Calculated properties

Calculations on BiPSeSn in No. 160 with DFT (r2SCAN) yield a shear modulus of 25 GPa and a Young's modulus of elasticity of 63 GPa.
With hybrid DFT (HSE06), we obtain for Ge2Lu4O12Sn in No. 12 a computed E_g^dir of 4.73 eV, a computed SOC-corrected band gap of 4.63 eV, a crystallographic density D_x of 8.64 g cm⁻³ and a signed distance to the hull of all other phases (positive above) of 18 meV atom⁻¹.
Calculations on CsScTe2 in R-3m with r2SCAN+rVV10 yield a computed electronic band gap of 1.07 eV.
With DFT (r2SCAN), we obtain for S2Sc3Se in No. 164 a crystallographic density D_x of 4.15 g cm⁻³, a signed distance to the hull of all other phases (positive above) of 47 meV atom⁻¹, an E_coh per atom of 5.43 eV atom⁻¹ and a density of states at the Fermi level of 0.53 per eV per atom.
Calculations on MgNbP5Sc3 in No. 186 with DFT (r2SCAN) yield a mean atomic volume of 18.2 Å^3/atom.
With DFT (r2SCAN), we obtain for the (110) GaNO2Zn2 surface in No. 36 a γ_surf of 1.43 J m-2.
With hybrid DFT (HSE06), we obtain for NO2F in C2/c a computed electronic band gap of 6.56 eV.
Calculations on Hg4Na in No. 87 with DFT (r2SCAN) yield a crystallographic density D_x of 10.92 g cm⁻³, a signed distance to the hull of all other phases (positive above) of 0 meV atom⁻¹, an E_coh per atom of 0.76 eV atom⁻¹ and a density of states at the Fermi level of 0.21 per eV per atom.
Calculations on K2O6PbU in No. 225 (temperature: 900, bands: hse06, carriers: electrons, doping: 19) with r2SCAN's bands fitted to HSE06's (with spin-orbit coupling) yield an input bandgap (HSE06+SOC) of 2.83 eV.
Calculations on the (110) AgInTe4Zn2 surface in No. 121 with r2SCAN+rVV10 yield a γ_surf of 0.41 J m-2.
Calculations on O6Sc5 in No. 12 with DFT (r2SCAN) yield a minimum plasma frequency over polarization directions of 4.08 eV, an intermediate principal plasma energy normalized to the largest of 0.89, a solar absorptance of a flat surface of 32 %, a visible light transmittance of a film 10 nm thick of 81 %, a plasmonic figure of merit −ε′/ε″ at 633 nm of 2.36 and a spectral reflectance at 633 nm of 75 %.
Calculations on the (110) Ga10Sn13Sr4 surface in No. 217 with DFT (PBEsol) yield a γ_surf of 0.52 J m-2.
With DFT (r2SCAN), we obtain for alpha-PbO2-type O2Sn a bulk modulus K of 200 GPa. When O2Sn (Pbcn) is measured, the bulk modulus is 208 GPa (powder, X-ray diffraction in a diamond anvil cell).
Calculations on Cu4MoO5 in No. 82 with r2SCAN+rVV10 yield a crystallographic density D_x of 5.50 g cm⁻³, a signed distance to the hull of all other phases (positive above) of 86 meV atom⁻¹ and an E_coh per atom of 4.77 eV atom⁻¹.
Calculations on CaHgSnSr in No. 129 with DFT (r2SCAN) yield a computed electronic band gap of 0.26 eV.
Calculations on As2GaSi5SrZn in No. 164 (temperature: 300) with DFT (r2SCAN) yield a r2SCAN BTE lattice thermal conductivity along c at 300 K of 2.63 W m⁻¹ K⁻¹.